DFT results

1. cubic Laves phase SmRh2: rVV10 enthalpy of formation -0.7 eV/atom; vs experiment: formation enthalpy -197 kJ/mol (by direct synthesis calorimetry)
2. V2CAs MAX phase: r²SCAN+rVV10 enthalpy of formation -0.6 eV/atom
3. H-form phosphorus pentoxide: HSE06+D3 enthalpy of formation -2.0 eV/atom; vs experiment: formation enthalpy -713.2 kcal/mol, or -2.209 eV/atom (hexagonal (H form), 298 K)
4. orthorhombic BeSiN2 [Pna21]: BLYP enthalpy of formation -1.2 eV/atom
5. tetragonal lanthanum tetraboride (LaB4) [#127]: BLYP enthalpy of formation -0.5 eV/atom
6. wurtzite magnesium telluride: optB88-vdW enthalpy of formation -0.9 eV/atom; vs experiment: formation enthalpy -208 kJ/mol (wurtzite (B4), 298 K)
7. marcasite-type RuSb2 [Pnnm]: r²SCANh enthalpy of formation -0.4 eV/atom; vs experiment: formation enthalpy -50.4 kJ/mol (give or take 0.016, by direct synthesis calorimetry)
8. Sc3CrO6 [R-3]: LAK enthalpy of formation -3.5 eV/atom
9. L21 Co2VGa: PET-OMat (a learned potential that was trained on PBE), at its own relaxed structure and not DFT's enthalpy of formation -0.3 eV/atom; vs experiment: formation enthalpy -113.6 kJ/mol (powder, 298 K, high-temperature direct synthesis calorimetry)
10. orthorhombic lithium iron phosphate (LiFePO4) [#62]: LAK enthalpy of formation -2.3 eV/atom; vs experiment: formation enthalpy -1616 kJ/mol (high-temperature drop calorimetry)
11. CsTa3O6(SeO3)2 [P-3m1]: DFT (r2SCAN) enthalpy of formation -2.3 eV/atom
12. zinc-blende cadmium selenide: vdW-DF3-opt2 enthalpy of formation -0.6 eV/atom; vs experiment: CdSe (P63mc): formation enthalpy -32.6 kcal/mol (300 K)
13. tetragonal platinum(II) sulfide (PtS) [#131]: DFT (r2SCAN) enthalpy of formation -0.5 eV/atom; vs experiment: formation enthalpy -83.7 kJ/mol (powder, 298 K)
14. B2 ruthenium aluminide: r²SCAN+D3 enthalpy of formation -0.7 eV/atom; vs experiment: formation enthalpy -120 kJ/mol
15. yttrium gallium garnet (Y3Ga5O12): DFT (PBEsol) enthalpy of formation -2.6 eV/atom
16. hexagonal Ba4Ge3S9Cl2 [#173]: DFT (r2SCAN) enthalpy of formation -1.6 eV/atom
17. NbFeSb [F-43m]: PBE0 enthalpy of formation -0.1 eV/atom
18. β-NaFeO2-type lithium gallium selenide: optB88-vdW enthalpy of formation -0.9 eV/atom
19. α-BeCl2 [Ibam]: HSEsol enthalpy of formation -1.6 eV/atom; vs experiment: formation enthalpy -490.8 kJ/mol (orthorhombic, 298 K)
20. monoclinic Ba2GaSe4 [#14]: r²SCANh enthalpy of formation -1.7 eV/atom
21. Ba2NiWO6 [Fm-3m]: revPBE+D3 enthalpy of formation -2.3 eV/atom
22. δ-tantalum nitride [#225]: r²SCAN+D4 enthalpy of formation -1.0 eV/atom; vs experiment: TaN (phase not stated): formation enthalpy -252.3 kJ/mol (298 K)
23. Sc5Ga3 [P63/mcm]: revTPSS enthalpy of formation -0.6 eV/atom; vs experiment: formation enthalpy -475 kJ/mol, or -0.616 eV per atom (give or take 0.021, by high-temperature direct synthesis calorimetry)
24. HoFeO3 [Pnma]: HSE06+D3 enthalpy of formation -2.9 eV/atom; vs experiment: formation enthalpy -1364 kJ/mol (298.15 K, solid-state electrochemical cells and DSC)
25. tetragonal Cs5P5Se12 [#81]: PBE+D3 enthalpy of formation -0.6 eV/atom
26. cubic NaBa4Sb3O12 [#229]: revPBE+D3 enthalpy of formation -2.2 eV/atom
27. orthorhombic strontium bismuth niobate (SrBi2Nb2O9) [#36]: LAK enthalpy of formation -2.5 eV/atom
28. delta-yttrium dihydride [#225]: vdW-DF3-opt2 enthalpy of formation -0.8 eV/atom; vs experiment: formation enthalpy -0.781 eV/atom (from hydrogen-saturated metal and H2 gas, van't Hoff plot)
29. CaCu5-type lanthanum pentanickel: rVV10 enthalpy of formation -0.3 eV/atom; vs experiment: formation enthalpy -0.2745 eV/atom (298 K)
30. full-Heusler Ni2ZrSn: r²SCAN+D4 enthalpy of formation -0.5 eV/atom
31. SrMgSnSe4 [Fdd2]: PBE+D3 enthalpy of formation -1.1 eV/atom
32. Tl2BiP2S7 [C2/c]: DFT (LDA) enthalpy of formation -0.4 eV/atom